Simulation summary

| Compound | Space group | Case | Functional | Result | expt. |
|---|---|---|---|---|---|
| β-cristobalite SiO$_{2}$ | No. 122 | - | rSCAN | computed energy gap 6.34 eV | SiO2 (amorphous, fused silica): band gap 9.0 eV (298 K) |
| C15 ZrZn2 | Fd-3m | -3% uniaxial strain along [001], other dimensions held | PET-MAD-S 1.6 (machine-learned potential) | strain-induced change in total energy 10.01 meV atom⁻¹; σ$_{uniaxial}$ (tensile > 0) -6.686 GPa | - |
| Heusler ZrNi$_{2}$Al | - | - | LDA | mean atomic volume 13.5 A^3/atom | - |
| Sc$_{2}$GaN$_{3}$ | No. 139 | - | SevenNet-l3i5+D3(BJ) (machine-learned potential) | formation energy from the elements -1.46 eV per atom | - |
| KCl | - | pressurized to 4 GPa | PBEsol | incompressibility 37 GPa | KCl (NaCl type, Fm-3m) at ambient pressure: bulk modulus 18 GPa |
| body-centered cubic V | - | - | LAK | D(E) averaged from about 0.2 eV below to about 0.2 eV above E$_{F}$ 1.707 states/eV per atom; mean magnitude of the group velocity on the Fermi surface 3.929 10⁵ m/s | - |
| CaBr$_{2}$ | No. 58 | lattice parameters set to CaCl$_{2}$ values | GW (G0W0 from PBE) | computed minimum vertical band gap 6.790 eV | - |
| Ru$_{2}$Pt | No. 164 | - | PBEsol | mean atomic volume 13.9 A^3/atom | - |
| WTiGe$_{2}$Si$_{2}$ | No. 99 | - | PBEsol | C33 347.4 GPa; C44 174.5 GPa; orientationally averaged unscreened plasma frequency 4.467 eV; Drude plasma frequency for light polarized in the basal plane 4.820 eV; bare c-axis plasma frequency ω$_{p}$,c 3.660 eV; orientationally averaged ρλ figure of merit 14.59 10⁻¹⁶ Ω m² | - |
| calcite-type MgCO$_{3}$ | - | - | HSE06@PBE | computed energy gap 7.17 eV | - |
| ordered SrMo$_{0.5}$W$_{0.5}$O$_{4}$ | No. 82 | - | PBE | formation energy from the elements -2.62 eV per atom | - |
| ZnO | - | +2% equibiaxial strain in (0001) | GW (G0W0 from PBE) | computed minimum vertical band gap 1.855 eV | unstrained ZnO (wurtzite, P63mc): band gap 3.35 eV (300 K, direct) |
| MoIr | No. 164 | - | PBEsol | density ρ 16.24 g/cm3; average nearest-neighbour interatomic distance 2.665 angstrom; lattice constant a 2.743 angstrom; unit cell dimension c 9.045 angstrom; average Mo-site bond length (12 nearest neighbors) 2.768 angstrom | - |
| rock-salt AgBr | No. 225 | - | PBEsol | polycrystalline Poisson's ratio ν (Hill average) 0.406; longitudinal wave speed c$_{L}$ in a polycrystal 3.133 km s⁻¹; v$_{t}$ (polycrystal) 1.248 km s⁻¹; Debye temperature from elastic constants 148.3 K | Poisson's ratio 0.401 (treated as isotropic solid), longitudinal speed of sound 2.9 km/s, Debye temperature 140 K (calorimetric) |
| NaCl-type CaSe | - | - | GW (G0W0 from PBE) | computed energy gap 3.60 eV | band gap 3.85 eV |
| In$_{2}$AlP$_{2}$As | No. 156 | - | MACE-MPA-0 (machine-learned potential) | mean atomic volume 25.5 A^3/atom | - |